Formula, Symmetry, Case, Functional, Remark, Result, expt.
gas-phase ion-pair formation e⁻ + InCl(OMe) → In(OMe)⁺ + Cl⁻ + e⁻, -, -, B2GP-PLYP-D3(BJ)//ωB97X-D3(BJ), not checked against measurements, thermochemical threshold energy at 0 K 6.74 eV, -
the aqueous oxidation of the Si-Si bond of Si(SiH3)(PH2)(OH)-SiH3 (a cluster model of silicon with phosphorus) by H2O2, -, "3 further explicit waters, etchant at 1 mol/L, multistep oxidation", ωB97M-V/SMD//B3LYP-D4, this method missed its lab check, "electronic energy of the reactant complex relative to the separated reactants -33.4 kJ/mol; electronic energy of the first transition state relative to the separated reactants (Si-O forms and 2 H transfers) 58.6 kJ/mol; electronic energy of the intermediate relative to the separated reactants (adduct) 23.9 kJ/mol; electronic energy of the second transition state relative to the separated reactants (Si-O forms, Si-Si breaks, O-O breaks and 2 H transfers) 31.6 kJ/mol; electronic energy of the product complex relative to the separated reactants -569.1 kJ/mol", -
amorphous InGaZnO_x (In/Ga/Zn molar ratio 2/1/2), -, "O atom (bonded to 3 In and 1 Ga; 3.66 Å from the defect) at an O vacancy holding two H (charge +2; as one H on metal and a hydroxyl; the missing O was bonded to 2 In, 1 Ga and 1 Zn; nearest metals Zn at 1.9 Å, In at 2.2 Å, Ga at 2.4 Å, In at 2.6 Å and Zn at 3.2 Å)", r2SCAN, such values missed their lab check; a learned potential made the glass, quadrupole coupling C_Q of ¹⁷O 2.41 MHz; field-gradient asymmetry η 0.34, -
ionizing electron–SO(OH)2 collision producing SO(OH) + OH⁺ + 2e in the gas phase, -, parent molecule: sulfurous acid, B2GP-PLYP-D3(BJ)//ωB97X-D3(BJ), not checked against measurements, thermochemical threshold energy at 0 K 15.95 eV, -
diamond cubic Si, Fd-3m, "interstitial vanadium (V, which isn't a vacancy), net spin 4 μB at charge +1 and 5 μB at charge 0", DD-r2SCAN + one-dimensional multiphonon theory with HSE06 coupling, "the spin is unsure; this level is far from its measurements; other routes probably dominate; such values missed their lab check badly, and real capture can be far faster", direct multiphonon capture cross-section at 300 K (electron capture at charge +1) 2.9e-19 cm², -
beta-Ga2O3, -, "Ag_Ga defect, on Ga bonded to 6 O at 2.00 Å on average, magnetization 1 μB per cell at charge -1 and 0 μB per cell at charge -2", HISS, "the host also self-traps holes; such barriers missed their lab check, and real ones can be far lower", Marcus capture barrier (hole capture at charge -2) 1.22 eV, -
low-cristobalite SiO2 (101) facet terminated by single silanols at 4.9/nm², -, "N atom (in C11H24N3Zr; bonded to H, 2 C and Zr; donating an H bond to O) of reacted ZrCp(NMe2)3 (turned into C11H24N3Zr (with H from the slab, on O)), 0.61 nm⁻² coverage", r2SCAN on r2SCAN+rVV10 geometries, other products may be lower, "Bader charge of N (ground state) -1.20 e; Bader charge of N (with the core hole, counting its charge) -1.19 e; adsorbate's gain of Bader electrons with the core hole (which overstates the charge transfer) 0.07", -
gas-phase reaction ZrF4 + H2O → ZrF3(OH) + HF, -, -, CCSD(T)//PBE0-D3(BJ), not checked against measurements, reaction enthalpy at 298 K 38.1 kJ/mol, -
"β-Si3N4(0001) (6.0 NH2/nm², 6.0 NH/nm²)", -, "Cl atom (bonded to Si; one of 2 alike) of intact adsorbed SiCl4, 0.67 nm⁻² coverage", PBEsol ΔSCF on r2SCAN+rVV10 geometries, "its lab check passed, but had no case like this", "core-level Cl 2p3/2 binding energy (from the vacuum level of the adsorbate-free surface, calibrated to one measured line) 203.59 eV", -
3C-SiC, F-43m, "vacancy of C next to a vacancy of Si, 3C polytype, charge 0, spin 1, about C3v symmetry, nucleus: Si with 4 C at 1.88 to 1.89 Å, 4.67 Å from the atom with the most spin, mean of 6 alike", HSE06, the isotropic part lacks core polarization, principal ²⁹Si hyperfine value (smallest in size) -1.28 MHz; principal ²⁹Si hyperfine value (middle in size) -1.35 MHz; principal ²⁹Si hyperfine value (largest in size) -2.66 MHz, -
polar orthorhombic ZrO2 (space group 29) with cation-site Sr at 3.12% and compensating O vacancies on 1.56% of the O sublattice, -, "-1% biaxially strained (001) film, disorder represented by a single Zr31SrO63 SQS, concerted polarization flip along the tetragonal pathway", LDA, not checked against measurements, "switching barrier 31.1 meV per formula unit; energy of the reversed state relative to the start, with the dopants left in place 26.2 meV per formula unit; spontaneous polarization (half the charge switched along c) 50.8 μC/cm²", -
O atom at the [1-100]-axis symmetric tilt grain boundary on the (11-21) plane of hcp Ru, -, 1 solute atom per 0.84 nm², RPBE, the same calculation in r2SCAN missed its lab check, segregation energy from an interstitial site in bulk Ru (negative if bound) (most stable site) -0.56 eV, -
amorphous indium gallium oxide with an atomic In:Ga ratio of 2:1, -, "Ga atom (bonded to 4 O; to 5 O without the defect; 2.72 Å from the defect) at interstitial H (charge -1; as a hydroxyl; nearest metals Ga at 2.3 Å, In at 2.6 Å, Ga at 2.7 Å, In at 3.0 Å and Ga at 3.5 Å)", HSE06 on r2SCAN geometries, "such values missed their lab check; a learned potential made the glass; it may ionize in a larger cell; metals trap two of the electrons, and in HSE06 such forms are almost never as stable as charge +1; includes a lasting rearrangement of the glass", quadrupole coupling C_Q of ⁷¹Ga -15.4 MHz, -
MgAuGa, #189, -, r2SCAN, -, lattice constant a 7.355 Å; lattice constant c 3.398 Å, "a = 7.368, c = 3.374 Å (296 K, X-ray diffraction)"
Cu(111) (one adatom), -, "added Cu atom (originally bonded to 3 Cu) carrying 1 Cl and 1 PF3, cell area 1.37 nm²", r2SCAN+rVV10, -, Bader charge of the Cu atom 0.31 e; total Bader charge of the ligands -0.54 e; outward displacement of the Cu atom 0.11 Å; length of the Cu atom's shortest bond to the surface 2.46 Å; number of the Cu atom's remaining bonds to the surface 3, -
amorphous gallium zinc oxide with an atomic Ga:Zn ratio of 1:2, -, "Zn atom (bonded to 4 O; 3.82 Å from the defect) at interstitial H (charge +1; as a hydroxyl; nearest metals Ga at 2.4 Å, Zn at 2.4 Å, Zn at 2.4 Å, Zn at 2.7 Å and Zn at 2.9 Å)", r2SCAN, "not checked against measurements; a learned potential made the glass; includes a lasting rearrangement of the glass; without the cell's charged background, about 0.2 eV higher per unit of positive charge; with the core hole its sign may differ", initial-state Zn 1s binding-energy shift (relative to its element's mean in the defect-free film) -0.02 eV; initial-state Zn 1s binding-energy shift (relative to the same atom without the defect) -0.16 eV, -
gas-phase dissociative ionization e⁻ + BuPO3H2 → nBu + PO(OH)2⁺ + 2 e⁻, -, parent molecule: butylphosphonic acid, B2GP-PLYP-D3(BJ)//ωB97X-D3(BJ), not checked against measurements, thermochemical threshold energy at 0 K 11.90 eV, -
reaction Co(Me-amd)2(g) + 3/2 Al(CH3)2Cl(g) → CoAl(s) + 1/2 AlCl3(g) + 2 CH3CN(g) + 5/2 C2H2(g) + 2 HCN(g) + 7 H2(g), -, "Me-amd: N,N'-dimethylacetamidinate", RPBE//rev-vdW-DF2, "this method missed its lab check, putting depositions too far uphill", electronic reaction energy 9.53 eV; reaction free energy with each gas at 1 bar (200 °C) 0.74 eV; reaction free energy with each gas at 1 bar (300 °C) -0.71 eV; reaction free energy with each gas at 1 bar (400 °C) -2.19 eV, -
*SiCl3 → *SiCl2 + *Cl over Rh(211), -, -, harmonic transition-state theory on r2SCAN+rVV10//rev-vdW-DF2, the same calculation in rev-vdW-DF2 missed its lab check on barriers; no saddle was found on the path; the slab's lower magnetic state isn't used, "log10 of the forward rate constant in s⁻¹ (200 °C) 11.5; log10 of the forward rate constant in s⁻¹ (300 °C) 11.8; log10 of the forward rate constant in s⁻¹ (400 °C) 12.1; log10 of the backward rate constant in s⁻¹ (300 °C, per site at unit coverages) 1.7", -
reaction HF + GeH2(OH)(GeH3) → H2 + GeHF(OH)(GeH3) in aqueous solution, -, "in pure water, 1 M undissociated molecules, continuum solvation only", LC-ωPBE-D3(BJ)/SMD//B3LYP-D4, checked against only a few measurements; the continuum hydrates HF too weakly, Gibbs energy of reaction at 25 °C -47.7 kJ/mol, -
NiSi2(331) slab, #225, outer planes as cut: Ni/Si/Si/Ni at depths of 0.0/0.3/0.9/1.2 Å, RPBE//rev-vdW-DF2, not checked against measurements, work function 4.54 eV, NiSi2 (Fm-3m): work function 5.03 eV
fluorinated α-phase Al2O3(0001) with 15.3 F per square nanometre, -, "ligand transfer F* + GeCl4 → Cl* + GeFCl3, which hands Cl to a top Al atom (originally bonded to 3 O and 3 F), cell area 1.37 nm²", HSE06-D3(BJ)//r2SCAN+rVV10, r2SCAN+rVV10 missed its lab check on barriers; a lower path may exist; a surface atom is also pulled from its site, "activation barrier (from the adsorbed state) 3.46 eV; transition-state energy (relative to the separated reactants) 3.03 eV; reverse barrier (from the adsorbed products) 0.89 eV; overall barrier (largest rise from any state to a later one, desorption included) 3.46 eV", -
gas-phase ion-pair dissociation e⁻ + BiOCl → BiCl⁺ + O⁻ + e⁻, -, -, ωB97M-V//ωB97X-D3(BJ), not checked against measurements, thermochemical threshold energy at 0 K 9.96 eV, -
"SiHCl(ads) → SiCl(ads) + H(ads) on NiSi(010) (Ni/Si termination, b < a < c)", -, -, r2SCAN+rVV10//rev-vdW-DF2, the same calculation in rev-vdW-DF2 missed its lab check; the saddle has no imaginary mode on a rigid slab, activation barrier from the adsorbed reactant 0.41 eV, -